formula  symmetry  measured  theory  cell volume per atom [Å3/atom]
tetragonal Ti₄MoB₂HTe  I4/mcm  -  PBEsol  12
cubic Pr₂Pd₂O₇  Fd3̄m  -  r²SCAN  13
γ-Si3N4  Fd-3m  Si3N4 (P63/m): volume = 10.39 Å³/atom (200 K, diffraction)  HSE06  8
triclinic NaY₁₁Zr₃TcO₂₄  P1  -  r²SCAN  14